Simulation summary

r²SCAN gives IrCo3Si2 in Pmc21 a lattice parameter a of 3.732 Å, a unit-cell parameter b of 6.977 Å and a cell parameter along the c axis of 5.265 Å.
r²SCAN predicts that Cd4HgZn3Se8 in Cm has a lattice parameter a of 28.70 Å, a unit-cell parameter b of 4.199 Å and a cell parameter along the c axis of 7.291 Å.
r²SCAN gives Cr substituting for Cu in delafossite CuGaO2 in R-3m (25% Cr) a lattice parameter a of 2.968 Å, a cell parameter along the c axis of 17.42 Å, an average bond length at the dopant site (2 nearest neighbors) of 1.952 Å and a volume change per atom of 1.714 %.
HSE predicts that Ca1 O3 in Aea2 has a lattice parameter a of 5.788 Å, a unit-cell parameter b of 6.053 Å, a cell parameter along the c axis of 5.611 Å, a theoretical density of 2.976 g/cm3, a ⟨dNN⟩ of 1.670 Å and a Ca–neighbour distance averaged over the 12 closest atoms of 2.659 Å.
GGA-PBEsol gives Fe1 Ga2 Ir4 Zn1 in P4/mmm a lattice parameter a of 4.241 Å and a cell parameter along the c axis of 5.989 Å.
r²SCAN predicts that Au1 Si1 Sr1 in P-6m2 (remark: doubtful: the k-mesh, or the interpolation on it, may be too coarse) has a lattice parameter a of 4.272 Å and a cell parameter along the c axis of 4.666 Å.
r²SCAN gives RbTlO in C2/m a lattice parameter a of 13.60 Å, a unit-cell parameter b of 3.686 Å and a cell parameter along the c axis of 6.427 Å. In the lab, RbTlO (C2/m) shows a = 13.42, b = 3.676, c = 6.366 Å (on the paper's own axes).
r²SCAN gives a Li-on-Ge substitution in cubic In2Ge2O7 (1 in 8) a lattice parameter a of 9.779 Å, an average bond length at the dopant site (6 nearest neighbors) of 2.076 Å and a volume change per atom of 1.260 %.